{"compound": "Sr2TiNbO6", "space_group": "I4/m", "system": "+3% axial strain in the [110] direction", "method": "HSEsol", "density of states within about 0.2 eV of the Fermi level [states/eV per atom]": 0.191}
{"compound": "Sn5GeSi2C2", "space_group": "Cm", "method": "LAK", "remark": "doubtful: it includes the strain energy of another functional's geometry", "energy of formation [eV per atom]": 0.57}
{"compound": "Ti2HgIBr3", "space_group": "Cm", "method": "revTPSS", "remark": "doubtful: it includes the strain energy of another functional's geometry", "energy of formation [eV per atom]": -0.95}
{"compound": "CdPbF6", "space_group": "R-3", "system": "with the lattice vectors of ZnPbF6", "method": "HSE12s", "calculated band gap [eV]": 4.82}
{"compound": "BaSr2MgAg2", "space_group": "I4mm", "method": "HISS", "volume [Å³ per atom]": 35.0}
{"compound": "CaAu4Sb2", "space_group": "R-3m", "method": "PET-OMAD-S (machine-learned potential)", "energy of formation [eV per atom]": -0.28}
{"compound": "TiRh2Sn", "space_group": "I4/mmm", "method": "r²SCAN", "density of states within about 0.2 eV of the Fermi level [states/eV per atom]": 0.503, "mean Fermi velocity [10⁵ m/s]": 2.482, "shear modulus (Hill average) [GPa]": 79.17, "Young's modulus (Hill average) [GPa]": 210.1, "elastic constant C11 [GPa]": 265.9, "elastic constant C12 [GPa]": 169.0}
{"compound": "MnCo2Pb", "space_group": "Fm-3m", "method": "PET-OMat-S (machine-learned potential)", "volume [Å³ per atom]": 14.1}
{"compound": "ordered MgPbS0.5Se1.5", "space_group": "P3m1", "system": "with the lattice vectors of Mg2Cd2SSe3", "method": "mTASK", "calculated band gap [eV]": 2.38}
{"compound": "CdI2-type stannic selenide", "lab value": "volume = 25.73 Å³/atom (diffraction)", "method": "HSE06+D3", "volume [Å³ per atom]": 26.7}
{"compound": "1T-niobium(IV) selenide", "method": "r2SCAN+D3(BJ)", "density of states within about 0.2 eV of the Fermi level [states/eV per atom]": 0.599, "mean Fermi velocity [10⁵ m/s]": 4.557}
{"compound": "CsMgBeF5", "space_group": "P1", "method": "r²SCAN", "energy of formation [eV per atom]": -3.45}
{"compound": "LaYO2H2", "space_group": "P-4m2", "system": "superlattice with 2/2 periodicity", "method": "PBEsol", "static permittivity": 16.8}
{"compound": "Al6P5As", "space_group": "Pmm2", "method": "LAK", "remark": "doubtful: it includes the strain energy of another functional's geometry", "energy of formation [eV per atom]": -0.73}
{"compound": "MgGeSb2O8", "space_group": "C2/m", "method": "vdW-DF2", "volume [Å³ per atom]": 13.5}
{"compound": "cobalt disilicide", "space_group": "I4/mcm", "system": "at a pressure of 4.5 GPa", "lab value": "CoSi2 (Fm-3m) at ambient pressure: volume = 12.87 Å³/atom (diffraction)", "method": "GFN1-xTB (tight binding)", "volume [Å³ per atom]": 12.7}